DFT results

| crystal | symmetry | system | functional | remark | result | expt. |
|---|---|---|---|---|---|---|
| 2H-ScCuO2 | P63/mmc | +2.4% biaxial strain in the (10-10) plane | GGA-PBE | - | theoretical smallest direct gap 2.417 eV | unstrained ScCuO2 (3-layer polytype, R-3m): optical gap = 3.88 eV (powder, UV-vis absorption spectra) |
| InAl2GaSe6 | - | sheet, +2.4% biaxial strain in its plane | PBE+D3(BJ) | - | theoretical smallest direct gap 0.637 eV | - |
| Ir1 O4 Pt1 | P3̄m1, trigonal | (0001) in-plane biaxial strain of +1.6%, no out-of-plane cell relaxation | LDA | - | N(E) within ~0.2 eV of EF 0.461 states/eV per atom | - |
| Gd2Zn6Si3 | P-62m | - | PBE+U | - | lattice parameter along the a axis 7.498 Å; c lattice constant 4.028 Å | - |
| Cd1 Se1 Te2 Zn2 | Cm, monoclinic | - | r2SCAN+rVV10 | - | hole effective mass (harmonic mean over directions) 0.237 m0 | - |
| Hf1 O4 Ta1 | Cmmm, orthorhombic | - | MACE-MPA-0 (machine-learned potential) | - | bulk modulus B 223 GPa | - |
| lanthanum lutetium oxide | P3̄m1, trigonal | pressure: 3 GPa | GGA-PBE | - | lattice parameter along the a axis 3.757 Å; c lattice constant 11.67 Å; ρ 8.426 g/cm^3; mean NN distance 2.309 Å; minimum first-shell distance around La 2.293 Å; longest La–X distance (X = first-shell neighbor) 2.680 Å | - |
| Al2 N4 Sc1 Y1 | Pmm2, orthorhombic | ε_biax = -0.75% in the (100) plane | GGA-PBE | - | volume per atom 10.8 Å³ per atom | - |
| Cl6 Cr1 Ru1 | R3, rhombohedral | - | r²SCAN | - | magnetic moment 0.25 μB per atom | - |
| Hg1 Mg1 S2 | R3m, rhombohedral | ε_biax = +1.5% in the (0001) plane | GGA-PBEsol | - | softest optical mode frequency at q = 0 (negative if unstable) 45.82 cm^-1 | - |
| La1 Ni1 O3 | R3̄c, rhombohedral | - | PBE+U | - | volume per atom 11.7 Å³ per atom | volume = 11.30 Å³/atom (diffraction) |
| alpha-molybdenum digermanide | - | (001) in-plane biaxial strain of +3%, no out-of-plane cell relaxation | SevenNet-0 (machine-learned potential) | - | energy difference ΔE with respect to the unstrained lattice 30.43 meV/atom; half-trace of the in-plane stress tensor (compression negative) 9.035 GPa | - |
| Cd2 Mg1 O4 Zn1 | P3m1, trigonal | - | GGA-PBE | - | softest optical mode frequency at q = 0 (negative if unstable) 38.75 cm^-1 | - |
| MgZnO2 | P4/mmm | - | r2SCANh | doubtful: it includes the strain energy of another functional's geometry | relative energy vs. C2/m ordering -0.174 meV/atom | - |
| Ag1 Na1 O1 | P4/nmm, tetragonal | - | SevenNet-l3i5 (machine-learned potential) | - | volume per atom 15.3 Å³ per atom | Ag1 Na1 O1 (I-4m2): volume = 17.37 Å³/atom (diffraction) |
| α-quartz germanium dioxide | P3₁21, trigonal | - | GGA-PBE | - | static k value 6.4 | GeO2 (phase not stated): static permittivity = 7.44 (in the basal plane, 298 K, infrared) |